Calculated properties

At the PBE+D3(BJ) level, WMoS3Se [P3m1, #156] (ε_[0001] = -3%, uniaxial) shows a unit-cell edge length a of 3.188 Å, a cell parameter along the c axis of 11.88 Å, a calculated density of 7.224 g/cc, an average nearest-neighbour interatomic distance of 2.423 Å, a distance from sulfur to the closest atom in its first coordination shell of 2.403 Å and a longest S–X distance (X = first-shell neighbor) of 2.404 Å.
According to PBE, YRe2SiC [Cmcm, #63] (+1% equibiaxial strain in (001)) has a unit-cell edge length a of 3.986 Å, a lattice parameter b of 11.01 Å, a cell parameter along the c axis of 7.209 Å, a calculated density of 10.53 g/cc, an average nearest-neighbour interatomic distance of 2.211 Å and a distance from rhenium to the closest atom in its first coordination shell of 1.950 Å.
According to r2SCAN, AlN [F-43m] (at 3 GPa) has a unit-cell edge length a of 4.347 Å, a calculated density of 3.314 g/cc, an average nearest-neighbour interatomic distance of 1.882 Å and a ⟨d⟩ from the Al site to its 4 NNs of 1.882 Å. As measured, AlN (hexagonal, P63mc) at ambient pressure has a density of 3.26 g/cm³ (theoretical). As measured, AlN (zincblende, F-43m) at ambient pressure has a = 4.36 Å.
At the rev-vdW-DF2 level, Cd2Bi2Te5 [P-3m1, #164] (ε_[1-100] = +1.5%, uniaxial) shows a unit-cell edge length a of 4.568 Å, a cell parameter along the c axis of 17.08 Å, a calculated density of 6.967 g/cc, an average nearest-neighbour interatomic distance of 2.985 Å, a distance from cadmium to the closest atom in its first coordination shell of 2.777 Å and a longest Cd–X distance (X = first-shell neighbor) of 2.778 Å.
At the PBE level, an ultrathin sheet of WSeTe (+3% uniaxial strain along the shortest lattice vector) shows a unit-cell edge length a of 3.462 Å, a lattice parameter b of 6.229 Å, an average nearest-neighbour interatomic distance of 2.641 Å, a geometric thickness (center to center of the outermost atoms) of 3.749 Å, a distance from tellurium to the closest atom in its first coordination shell of 2.845 Å and a longest Te–X distance (X = first-shell neighbor) of 2.852 Å.
At the PBEsol level, KLiBi2O6 [R32, #155] shows a unit-cell edge length a of 5.745 Å, a cell parameter along the c axis of 14.27 Å, a calculated density of 6.841 g/cc, an average nearest-neighbour interatomic distance of 2.154 Å, a distance from potassium to the closest atom in its first coordination shell of 2.477 Å and a longest K–X distance (X = first-shell neighbor) of 2.477 Å.
At the LDA level, Sr2CaTi3O9 [Cmmm, #65] shows a unit-cell edge length a of 5.439 Å, a lattice parameter b of 16.30 Å, a cell parameter along the c axis of 3.845 Å, a calculated density of 4.899 g/cc, an average nearest-neighbour interatomic distance of 2.076 Å and a distance from calcium to the closest atom in its first coordination shell of 2.676 Å.
According to PBEsol, ZrNbCN [R3m, #160] has a unit-cell edge length a of 3.181 Å, a cell parameter along the c axis of 15.64 Å, a calculated density of 7.641 g/cc and an average nearest-neighbour interatomic distance of 2.231 Å.
According to PBE, ScInAl4N6 [Cm] (+1.5% biaxial strain in the (001) plane) has a unit-cell edge length a of 5.746 Å, a lattice parameter b of 9.994 Å, a cell parameter along the c axis of 5.091 Å, a calculated density of 3.995 g/cc, an average nearest-neighbour interatomic distance of 1.956 Å and a distance from nitrogen to the closest atom in its first coordination shell of 1.908 Å.
According to PBE, ZrTi2Cd2Sn2 [Fmmm] has a unit-cell edge length a of 5.718 Å, a lattice parameter b of 10.01 Å, a cell parameter along the c axis of 10.15 Å, a calculated density of 7.429 g/cc and an average nearest-neighbour interatomic distance of 2.882 Å.
According to PBEsol, MnBi2Se4 [C2/m, #12] (-0.5% equibiaxial strain in (001)) has a unit-cell edge length a of 12.99 Å, a lattice parameter b of 4.001 Å, a cell parameter along the c axis of 15.09 Å, a calculated density of 7.385 g/cc, an average nearest-neighbour interatomic distance of 2.683 Å and a distance from manganese to the closest atom in its first coordination shell of 2.540 Å. Experimentally, MnBi2Se4 (C2/m) has a = 13.319, b = 4.07, c = 15.179 Å (powder, X-ray diffraction, on the paper's own axes).
According to PBEsol, α-NaVO3 [C2/c, #15] (-0.5% equibiaxial strain in (100)) has a unit-cell edge length a of 10.69 Å, a lattice parameter b of 9.495 Å, a cell parameter along the c axis of 5.869 Å, a calculated density of 2.888 g/cc, an average nearest-neighbour interatomic distance of 1.815 Å and a distance from oxygen to the closest atom in its first coordination shell of 1.642 Å. In the lab, NaVO3 (C2/c) shows a = 10.543, b = 9.458, c = 5.876 Å (powder XRD, on the paper's own axes). In the lab, unstrained NaVO3 (α, monoclinic, C2/c) shows a density of 2.91 g/cm³ (single crystal, calculated from measured cell, X-ray density).